DFT results

At the DFT-r2SCAN level, Li4Sr3Si2N6 (C2/m) shows a calculated band gap of 2.38 eV. At the DFT-HSE06 level, Ag16In15CmSe16S16 (P2) shows a calculated band gap of 1.34 eV. According to DFT-HSE06, CuGa₃P₂S₂ (No. 115) has a calculated band gap of 1.88 eV. At the HSE06+D3 level, bismuth(III) selenide (No. 166) shows a calculated band gap of 0.58 eV. In the lab, it shows a band gap of 0.16 eV (layered, ambient-pressure phase, optical). At the DFT-r2SCAN level, KBaCuSnSe4 (I222) shows a calculated band gap of 1.10 eV. According to DFT-HSE06, MgBeAl2Si2N6 (P1) has a calculated band gap of 5.95 eV. According to r2SCAN+rVV10, Ca₂Cs₂F₇Rb (No. 139) has a calculated band gap of 7.12 eV. According to DFT-HSE06, YBiAl2O6 (P21/m) has a calculated band gap of 4.72 eV. According to DFT-HSE06, TlBaCaY(C₂O₄)₄·8H₂O (No. 82) has a calculated band gap of 4.57 eV. At the DFT-r2SCAN level, Rb6Li2Cu4Te3S3 (Amm2) shows a calculated band gap of 2.00 eV. According to DFT-HSE06, magnesium dichloride (No. 136) has a calculated band gap of 6.08 eV. In experiments on MgCl2 (R-3m), the band gap is 9.2 eV. According to DFT-HSE06, Cr₇N₃₂SnTiZn₂₃ (No. 8) has a calculated band gap of 2.15 eV. At the DFT-HSE06 level, AlAs₄Cs₄Nb (No. 23) shows a calculated band gap of 1.09 eV. At the DFT-HSE06 level, MoO₄Ta (No. 2) shows a calculated band gap of 2.47 eV. According to r2SCAN+rVV10, Ga₃InSb₁₇ (No. 156) has a calculated band gap of 0.00 eV. At the r2SCAN+rVV10 level, CuHg2Cd8MoTe8Se4 (Cm) shows a calculated band gap of 0.23 eV. According to DFT-HSE06, In₁₀MgS₆Se₁₀ (No. 166) has a calculated band gap of 0.97 eV. At the r2SCAN+rVV10 level, LiMg3IrPtGa2 (P-4m2) shows a calculated band gap of 0.00 eV. According to DFT-HSE06, AgGa₇Gd₈O₂₄ (No. 14) has a calculated band gap of 1.83 eV. According to DFT-HSE06, Li₄Mg₂S₄Sb₂Sr₃ (No. 164) has a calculated band gap of 1.81 eV. At the r2SCAN+U+rVV10 level, V2O5 (P21/m) shows a calculated band gap of 1.86 eV. In experiments on V2O5 (Pmmn), the band gap is 2.34 eV. At the DFT-HSE06 level, ordered In₀.₀₆₂₅Ga₀.₉₃₇₅As (No. 156) shows a calculated band gap of 1.21 eV. According to DFT-r2SCAN, Ba2LaZr3AsO8 (P4/nmm) has a calculated band gap of 1.51 eV. According to DFT-HSE06, Ge₂O₃ (No. 148) has a calculated band gap of 4.16 eV. At the DFT-HSE06 level, Rb2Os2O9 (C2/m) shows a calculated band gap of 2.55 eV. According to DFT-HSE06, La₃N₆O₅Si₄Sm (No. 198) (remark: 4f levels left out) has a calculated band gap of 4.85 eV. According to r2SCAN+rVV10, Al₄BaCaO₁₆Si₄ (No. 147) has a calculated band gap of 5.36 eV. According to r2SCAN+rVV10, BaAuC6 (R3m) has a calculated band gap of 0.00 eV. At the G0W0 with spin-orbit coupling level, F₂O₄SSn (No. 14) shows a calculated band gap of 6.08 eV. At the DFT-HSE06 level, BeWO4 (P3121) shows a calculated band gap of 6.45 eV. At the DFT-HSE06 level, calcium metaphosphate (No. 15) shows a calculated band gap of 7.74 eV. According to DD-r2SCANH with spin-orbit coupling, sodium hafnate (No. 12) has a calculated band gap of 8.02 eV.